DFT results

When beta-manganese(IV) oxide (+2% uniaxial strain along [001], other dimensions held) is calculated with GGA-PBEsol, the mean distance to the nearest neighbour is 1.883 Å, the shortest distance from Mn to its first shell of neighbours is 1.883 Å and the longest distance from Mn to its first shell of neighbours is 1.886 Å.

When a 2D slab of W3S5Se (+2.25% uniaxial strain along a shortest lattice vector) is calculated with GFN1-xTB (tight binding), the electron effective mass is 0.39 electron masses.

When Co3Pt4Sn4 [P3m1] is calculated with SevenNet-0 (machine-learned potential), the volume is 16.8 Å³ per atom.

We ran r²SCAN on body-centered cubic gold and found that its density of states within about 0.2 eV of the Fermi level is 0.273 states/eV per atom, its mean Fermi velocity is 14.65 10⁵ m/s, its elastic constant C11 is 147.5 GPa, its elastic constant C12 is 157.4 GPa and its elastic constant C44 is 56.40 GPa.

When cubic rubidium silver bismuth chloride (Rb2AgBiCl6) [Fm-3m] is calculated with GGA-PBEsol, the volume is 29.9 Å³ per atom.

Measurements on unstrained Fe3Y (R-3m) find an ordered moment of 1.77 μB (polycrystal, for Fe, 2 K, mean over Fe sites). When rhombohedral Fe3Y [R-3m] (+0.75% uniaxial strain along [0001]) is calculated with GGA-PBEsol, the density of states within about 0.4 eV of the Fermi level is 1.039 states/eV per atom, the spin polarisation near the Fermi level is -11.34 %, the largest spin moment on one atom is 1.967 μB, the energy relative to the unstrained cell is 0.568 meV/atom and the uniaxial stress, positive in tension is 1.442 GPa.

When orthorhombic AlScYN3 [Imm2] (+1.2% biaxial strain in the (001) plane) is calculated with r²SCAN (remark: doubtful), the electron effective mass is 0.34 electron masses.

When a 2D slab of indium(II) sulfide (InS) (on the lattice of InSe) is calculated with r2SCAN+rVV10, the ionization energy is 5.91 eV.

When In2Ga [P-62m] is calculated with WC, the density of states within about 0.2 eV of the Fermi level is 0.504 states/eV per atom.

We ran r²SCAN on monoclinic SnCSi [Cm] and found that its density of states within about 0.2 eV of the Fermi level is 0.188 states/eV per atom.

We ran optB88-vdW on CsLiTa2O6 [Fm-3m] (remark: doubtful) and found that its hole mass (harmonic mean over directions) is 1.544 m_e.

We ran GGA-PBE on orthorhombic ordered Ga0.5In0.5N [Pmc2_1] and found that its hole mass (harmonic mean over directions) is 0.143 m_e.